Computed values

GFN1-xTB (tight binding) predicts that Ga3AlO6 in R3 (-1% biaxial strain in the (0001) plane) has a V/N of 10 Å^3/atom.
SevenNet-l3i5 (machine-learned potential) predicts that ordered CoGe₀.₄Si₀.₆ in P4/mmm, #123 (remark: without LO-TO splitting) has a top zone-centre optical mode of 337 1/cm.
r2SCAN gives MoC in P6₃/mmc, #194 (remark: doubtful) an average band velocity magnitude at EF of 3.658 10⁵ m/s.
PBE gives NbTaCN in Pmm2, #25 a N(E) within ~0.2 eV of EF of 0.550 states/eV per atom and an average band velocity magnitude at EF of 3.661 10⁵ m/s.
SevenNet-l3i5 (machine-learned potential) gives AlGa₂GdO₆ in Cm, #8 a softest optical mode frequency at q = 0 (negative if unstable) of 64.77 1/cm.
LDA gives GaCa₃ in Fm3̄m, #225 (at 2 GPa) a V/N of 26 Å^3/atom.
PBE+D3(BJ) gives Sb₂Te₃ in R3̄m, #166 (+1.5% biaxial strain in the (0001) plane) a strain energy per atom of 2.990 meV per atom and a mean biaxial stress (tension positive) of 1.011 GPa.
LDA predicts that NiFeMn in P3m1, #156 has a volumetric mass density of 9.465 g/cc, an average nearest-neighbor distance ⟨dNN⟩ of 2.350 Å, a cell length a of 2.406 Å, a lattice constant c of 5.929 Å and a ⟨d⟩ from the Ni site to its 12 NNs of 2.435 Å.
PBE predicts that TaCuSe₃ in Amm2, #38 has a N(E) within ~0.2 eV of EF of 0.487 states/eV per atom.
LDA gives Zr₂SrCaO₆ in P4/mmm, #123 (remark: doubtful) a directionally averaged hole effective mass (harmonic mean) of 1.201 mₑ.
PBEsol gives HfV3O8 in C2/m a V/N of 10 Å^3/atom.
AM05 gives NiAs-type BaO (-2.4% uniaxial strain along [1-100]) (remark: doubtful) a directionally averaged hole effective mass (harmonic mean) of 0.890 mₑ.
PBE gives AlGa₃In₂P₆ in Cm, #8 a me* of 0.10 mₑ.
PET-OMat-S (machine-learned potential) gives CaCu5 in P6/mmm (+0.5% biaxial strain in the (11-20) plane) a V/N of 15 Å^3/atom.
In experiments on unstrained SiO2 (rutile (stishovite), P42/mnm), the highest zone-centre phonon is 967 cm⁻¹ (Raman scattering). CHGNet 0.3.0 (machine-learned potential) predicts that SiO₂ in Imma, #74 (-0.8% biaxial strain in the (100) plane) (remark: without LO-TO splitting) has a top zone-centre optical mode of 1226 1/cm.
PBEsol predicts that ordered W₀.₅Mo₀.₅N in Pmc2₁, #26 has a θD from the mean sound velocity of 655.0 K.